First-principles data

At the DFT (r2SCAN) level, Ag4Au4SeS3 (Cm) shows a volume of 23.4 Å^3/atom.

At the DFT-PBEsol level, K5CuO4 (C2/m) (remark: doubtful) shows a hole conductivity effective mass (directional harmonic mean) of 3.524 m0.

According to PET-OMAD-S (machine-learned potential), Al5P4Sb (I-4) (-4.5% biaxial strain in the (001) plane, other dimensions held) has a strain energy of 50.99 meV/atom and an average in-plane stress (σ_xx + σ_yy)/2 (tensile > 0) of -9.143 GPa.

According to BEEF-vdW, V2Pd3 (I4/mmm) has a theoretical band gap E_g of 0.00 eV.

In the lab, Cs2MgCl4 (Pnma) shows a volume of 34.72 Å³/atom (diffraction). According to DFT-PBEsol, Cs2MgCl4 (I4/mmm) has a volume of 30.4 Å^3/atom.

At the DFT (r2SCAN) level, HfTi3Si2C6 (P3m1) shows an electron effective mass of 0.74 m0.

According to PET-OMat-S (machine-learned potential), ZrTiSi (I4/mmm) (biaxially strained by +2.4% in the (001) plane) has a lowest q = 0 optical phonon frequency ν_opt (minus sign if imaginary) of 127.7 cm-1.

According to r2SCAN+D3(BJ), BaGa2As2 (R-3m) (remark: doubtful: it includes the strain energy of another functional's geometry) has a heat of formation of -0.75 eV per atom.

At the PET-OMAD-S (machine-learned potential) level, Ga2SiTe (I-42d) (+2% uniaxial strain along [001]) shows a volume of 25.5 Å^3/atom.

According to hybrid DFT (HSE06), MgY3C (Pm-3m) (on the lattice of MgY3O) has a lowest q = 0 optical phonon frequency ν_opt (minus sign if imaginary) of 103.5 cm-1.

According to r2SCAN+rVV10, ScLuTe3 (Cmc21) has a heat of formation of -1.45 eV per atom.

According to hybrid DFT (HSE06), Pt2SSe (P-4m2) (uniaxial strain ∥ [110]: -3%) has a lowest q = 0 optical phonon frequency ν_opt (minus sign if imaginary) of 102.4 cm-1.